First-principles data

r2SCAN meta-GGA predicts that a (110)-oriented tetragonal HfSiO4 surface [I41/amd] (film 7.0 angstroms in thickness) has a calculated bandgap energy of 4.74 eV. In experiments on bulk HfSiO4 (amorphous), the band gap is 6.0 eV. HSE06@PBE predicts that CsCNS [Pnma] has a calculated bandgap energy of 5.52 eV. HSEsol gives a freestanding sheet of monoclinic Bi2BrI5 [Cm] (1 monolayer) a calculated bandgap energy of 3.23 eV. HSE06+D3(BJ) predicts that a sheet of Sb4Se3Te3 [C2/m] (1 layer) has a calculated bandgap energy of 0.95 eV. When bulk Sb2Se1.5Te1.5 (alloy) is measured, the optical gap is 0.09 eV (optical properties). DFT-LDA gives a freestanding sheet of monoclinic ZrSe3 [P21/m] (1 monolayer) a calculated bandgap energy of 0.22 eV. In the lab, bulk ZrSe3 (ZrSe3 type, P21/m) shows an optical gap of 1.25 eV. DFT (PBE) predicts that a slab cut parallel to the (010) plane of TiVS2 (ca. 12 Å thick, in the ordered crystal's own setting, outermost Ti sites occupied by Hf) has a calculated bandgap energy of 0.00 eV. HSE06@PBE gives sapphire (Al2O3) a calculated bandgap energy of 7.93 eV. When it is measured, the band gap is 8.8 eV (α, 300 K). HSE06@PBE gives zincblende MgSe [F-43m] a calculated bandgap energy of 3.56 eV. Measurements on it find a band gap of 4.05 eV (zinc blende, 300 K). GW (G0W0@PBEsol) predicts that YAlN2 [P4/mmm] has a calculated bandgap energy of 0.92 eV. r2SCAN+D3(BJ)-ATM gives chalcopyrite AgInSe2 a calculated bandgap energy of 0.41 eV. As measured, it has a band gap of 1.18 eV. PBE+D3 predicts that Sb2Se3 [Pnma] has a calculated bandgap energy of 0.79 eV. Measurements on it find a band gap of 1.2 eV (300 K). GLLB-SC predicts that a (010)-oriented orthorhombic YSc2N3 surface [Immm] (film 7.0 angstroms in thickness) has a calculated bandgap energy of 1.60 eV. r2SCAN meta-GGA gives WSeTe [P63mc] a calculated bandgap energy of 0.92 eV. r2SCAN+rVV10 gives orthorhombic SnSiO4 [Cmmm] a calculated bandgap energy of 3.03 eV. DFT (PBE) gives a (11-20)-oriented trigonal VCrMo2N4 surface [P-3m1] (film 7.0 angstroms in thickness) (remark: doubtful) a calculated bandgap energy of 0.00 eV. HSE06@PBE predicts that a (110)-oriented tetragonal MgCdS2 surface [P4/mmm] (film 15.9 angstroms in thickness) has a calculated bandgap energy of 1.14 eV. DFT (PBE) gives InP a calculated bandgap energy of 0.44 eV. Experimentally, it has a band gap of 1.34 eV (298 K). HSE06@PBE gives WMoS2Se2 [Pm] a calculated bandgap energy of 1.21 eV. In the lab, WMoS2Se2 (alloy, P63/mmc) shows an optical gap of 1.74 eV (nanostructure, UV-Vis absorbance). HSE06 hybrid DFT gives monoclinic SnSi5C6 [Cm] a calculated bandgap energy of 1.73 eV. HSEsol gives a (100)-oriented orthorhombic CrCS surface [Pmn21] (film 4.3 angstroms in thickness) (remark: doubtful: the run may have ended in a false, metastable or unconverged electronic or spin state) a calculated bandgap energy of 1.05 eV. DFT-LDA gives tetragonal CsKH2F4 [I422] a calculated bandgap energy of 6.28 eV. DFT-LDA predicts that a (101)-oriented tetragonal PdPb2 surface [I4/mcm] (film 11.3 angstroms in thickness) has a calculated bandgap energy of 0.00 eV. When bulk PdPb2 (I4/mcm) is measured, the band gap is 0 eV (a metal, no gap). RPBE gives the (0001) surface of α-quartz GeO2 [P3221] (9.5 Å film) a calculated bandgap energy of 3.75 eV. Experiment gives bulk GeO2 (hexagonal, quartz type, P3121) a band gap of 6.6 eV. revTPSS predicts that a (110)-oriented orthorhombic MgCO3 surface [Pnma] (film 7.0 angstroms in thickness) has a calculated bandgap energy of 4.09 eV. DFT (PBE) predicts that a slab cut parallel to the (001) plane of Au (≈10 Å thick, Au → Pt substitution at the outermost Au sites) has a calculated bandgap energy of 0.00 eV. GLLB-SC predicts that KCl has a calculated bandgap energy of 9.97 eV. Experiment gives it a band gap of 8.5 eV. DFT-LDA predicts that a (11-20)-oriented trigonal MgCdTe2 surface [P3m1] (film 6.9 angstroms in thickness) has a calculated bandgap energy of 2.11 eV. r2SCAN meta-GGA predicts that a (010)-oriented orthorhombic Al3AsSb2 surface [Imm2] (film 6.4 angstroms in thickness) has a calculated bandgap energy of 0.44 eV. DFT (PBEsol) gives a (100)-oriented orthorhombic ZrTiO4 surface [Pmn21] (film 3.9 angstroms in thickness) a calculated bandgap energy of 4.23 eV. In the lab, bulk ZrTiO4 (alloy, Pbcn) shows a band gap of 3.65 eV (diffuse reflectance at room temperature). HSE06@PBE gives niningerite (MgS) a calculated bandgap energy of 3.88 eV. LDA (VWN) predicts that a (001)-oriented cubic CsI surface [Fm-3m] (film 15.6 angstroms in thickness) has a calculated bandgap energy of 3.63 eV. In the lab, CsI (B2 (CsCl type), Pm-3m) shows a band gap of 6.4 eV (at zero pressure). HSEsol gives BaPbHfZrO6 [Pmmm] a calculated bandgap energy of 4.55 eV.